Computed values

compound; symmetry; system; theory; result; lab value
monoclinic OTi; C2/m; biaxial ε_∥ = -1%, (001) plane; PBE; "cell parameter a 9.239 angstrom; b 4.126 angstrom; lattice parameter c 5.889 angstrom; calculated density 4.947 g/cc; average distance from each atom to its closest neighbor 2.038 angstrom; shortest O–X distance (X in the first shell) 1.997 angstrom"; "OTi (C2/m): a = 9.342 Å (polycrystal, powder XRD, on the paper's own axes); unstrained OTi (α, monoclinic, C2/m): density 4.93 g/cm³ (theoretical density)"
monoclinic Ge₃N₈Si₃; Cc; -; PBE; "cell parameter a 8.079 angstrom; b 13.93 angstrom; lattice parameter c 5.825 angstrom; calculated density 4.196 g/cc; average distance from each atom to its closest neighbor 1.766 angstrom; conventional-cell β 90.63 degrees"; -
tetragonal FeGa₃Pr; P4/mmm; -; PBE; "cell parameter a 6.554 angstrom; lattice parameter c 6.511 angstrom"; -
hexagonal C₆MoNbRu₄; P6̄m2; -; PBEsol; "cell parameter a 2.892 angstrom; lattice parameter c 16.47 angstrom; calculated density 9.257 g/cc; average distance from each atom to its closest neighbor 2.139 angstrom; shortest Ru–X distance (X in the first shell) 2.112 angstrom; maximum distance from Ru to its first-shell neighbors 2.188 angstrom"; -
orthorhombic GeO₆Pb₂Zr; Amm2; biaxial ε_∥ = -3.6%, (100) plane; PBEsol; "cell parameter a 7.822 angstrom; b 5.649 angstrom; lattice parameter c 5.831 angstrom; calculated density 8.691 g/cc; average distance from each atom to its closest neighbor 2.001 angstrom; shortest Pb–X distance (X in the first shell) 2.462 angstrom"; -
orthorhombic EuO₇Si₂Ti; Cmcm; -; PBE+U; "cell parameter a 5.416 angstrom; b 14.70 angstrom; lattice parameter c 7.151 angstrom"; -
TiAl; P-6m2; +2% biaxial strain in the (0001) plane; PBE; "cell parameter a 2.937 angstrom; lattice parameter c 4.586 angstrom; calculated density 3.628 g/cc; average distance from each atom to its closest neighbor 2.852 angstrom; shortest Al–X distance (X in the first shell) 2.852 angstrom; maximum distance from Al to its first-shell neighbors 2.937 angstrom"; unstrained TiAl (P4/mmm): density 3.8 g/cm³ (stoichiometric binary)
Ni2Si; Pnma; -1.5% biaxial strain in the (001) plane; PBEsol; "cell parameter a 4.841 angstrom; b 3.645 angstrom; lattice parameter c 7.111 angstrom; calculated density 7.701 g/cc; average distance from each atom to its closest neighbor 2.287 angstrom; shortest Si–X distance (X in the first shell) 2.283 angstrom"; "Ni2Si (Pnma): a = 4.99, b = 3.72, c = 7.06 Å (diffraction, on the paper's own axes); unstrained Ni2Si (orthorhombic, Pnma): density 7.23 g/cm³"
monoclinic InO₃Sc; C2/m; under 2.5 GPa pressure; PBEsol; "cell parameter a 11.88 angstrom; b 3.198 angstrom; lattice parameter c 6.785 angstrom; calculated density 5.564 g/cc; average distance from each atom to its closest neighbor 2.041 angstrom; shortest O–X distance (X in the first shell) 1.977 angstrom"; -
orthorhombic AgCu₂Sn; Pmm2; uniaxial strain ∥ [001]: -2.25%; PBEsol; "cell parameter a 4.445 angstrom; b 5.650 angstrom; lattice parameter c 4.877 angstrom; calculated density 9.590 g/cc; average distance from each atom to its closest neighbor 2.714 angstrom; shortest Ag–X distance (X in the first shell) 2.687 angstrom"; -
trigonal ReS₂Se₂Sn; P3m1; -; rev-vdW-DF2; "cell parameter a 3.613 angstrom; lattice parameter c 11.70 angstrom; calculated density 6.618 g/cc; average distance from each atom to its closest neighbor 2.539 angstrom"; -
orthorhombic Ge₃Ni₂PdTaTi₂; Amm2; -; PBEsol; "cell parameter a 3.709 angstrom; b 10.73 angstrom; lattice parameter c 6.424 angstrom; calculated density 9.332 g/cc; average distance from each atom to its closest neighbor 2.452 angstrom; shortest Ta–X distance (X in the first shell) 2.579 angstrom"; -
Bi2O2Se; I4/mmm; -; PBEsol; "cell parameter a 3.874 angstrom; lattice parameter c 12.15 angstrom; calculated density 9.635 g/cc; average distance from each atom to its closest neighbor 2.504 angstrom"; a = 3.886, c = 12.207 Å (high-resolution X-ray diffraction)
orthorhombic AlGa₂N₃; Imm2; uniaxial strain ∥ [010]: +2%; r2SCAN; "cell parameter a 3.158 angstrom; b 9.641 angstrom; lattice parameter c 4.398 angstrom; calculated density 5.171 g/cc; average distance from each atom to its closest neighbor 1.913 angstrom; shortest Al–X distance (X in the first shell) 1.895 angstrom"; -
monoclinic HfSi₈Ti₇; Cm; uniaxial strain ∥ [010]: -1.6%; r2SCAN; "cell parameter a 10.08 angstrom; b 7.187 angstrom; lattice parameter c 6.611 angstrom; calculated density 5.121 g/cc; average distance from each atom to its closest neighbor 2.472 angstrom; shortest Si–X distance (X in the first shell) 2.350 angstrom"; -
2H-CuInO₂; P6₃/mmc; -; PBE; "cell parameter a 3.360 angstrom; lattice parameter c 11.68 angstrom; calculated density 6.117 g/cc; average distance from each atom to its closest neighbor 1.942 angstrom; shortest O–X distance (X in the first shell) 1.852 angstrom; maximum distance from O to its first-shell neighbors 1.852 angstrom"; -
monoclinic AsGa₂In₂N₃; Cm; -; PBE; "cell parameter a 13.59 angstrom; b 3.467 angstrom; lattice parameter c 6.337 angstrom; calculated density 6.075 g/cc; average distance from each atom to its closest neighbor 2.110 angstrom; conventional-cell β 117.2 degrees"; -
orthorhombic Ca₃Mn₂O₇; Cmcm; biaxial ε_∥ = -3.6%, (001) plane; PBEsol; "cell parameter a 18.27 angstrom; b 5.131 angstrom; lattice parameter c 5.360 angstrom; calculated density 4.523 g/cc; average distance from each atom to its closest neighbor 1.935 angstrom; shortest Mn–X distance (X in the first shell) 1.827 angstrom"; Ca3Mn2O7 (Cmcm): a = 19.37, b = 5.27, c = 5.27 Å (diffraction, on the paper's own axes)
tetragonal NbO₅Ta; I4mm; -; PBE; "cell parameter a 5.274 angstrom; lattice parameter c 9.626 angstrom; calculated density 4.389 g/cc; average distance from each atom to its closest neighbor 1.912 angstrom"; -
orthorhombic AlAs₂B₃N₂; Pmm2; -; rev-vdW-DF2; "cell parameter a 3.162 angstrom; b 6.275 angstrom; lattice parameter c 5.499 angstrom; calculated density 3.611 g/cc; average distance from each atom to its closest neighbor 1.633 angstrom; shortest B–X distance (X in the first shell) 1.384 angstrom"; -
tetragonal BaCuFeO₅Y; P4mm; biaxial ε_∥ = +1.2%, (001) plane; PBEsol; "cell parameter a 3.902 angstrom; lattice parameter c 7.446 angstrom; calculated density 6.234 g/cc; average distance from each atom to its closest neighbor 2.074 angstrom; shortest O–X distance (X in the first shell) 1.835 angstrom; maximum distance from O to its first-shell neighbors 1.984 angstrom"; unstrained BaCuFeO5Y (P4mm): a = 3.871, c = 7.663 Å (powder XRD)
monoclinic O₃W; P2₁/c; biaxial ε_∥ = +1.6%, (001) plane; PBEsol; "cell parameter a 7.745 angstrom; b 7.618 angstrom; lattice parameter c 7.597 angstrom; calculated density 6.871 g/cc; average distance from each atom to its closest neighbor 1.809 angstrom; shortest W–X distance (X in the first shell) 1.795 angstrom"; "O3W (monoclinic, P21/c): a = 7.297, b = 7.528, c = 7.68 Å (powder, P21/n setting, XRD Rietveld refinement, on the paper's own axes); unstrained O3W (P21/c): density 7.1369 g/cm³ (specific gravity)"
Mo2Ru; Fm-3m; at 3 GPa; LDA; "cell parameter a 5.858 angstrom; calculated density 9.679 g/cc; average distance from each atom to its closest neighbor 2.537 angstrom; mean distance between the ruthenium site and the 8 closest atoms 2.537 angstrom"; -
tetragonal Ba₄HfO₁₂Ti₂Zr; I4/mmm; -; PBEsol; "cell parameter a 8.136 angstrom; lattice parameter c 8.202 angstrom; calculated density 6.771 g/cc; average distance from each atom to its closest neighbor 2.176 angstrom; shortest Zr–X distance (X in the first shell) 2.060 angstrom; maximum distance from Zr to its first-shell neighbors 2.099 angstrom"; -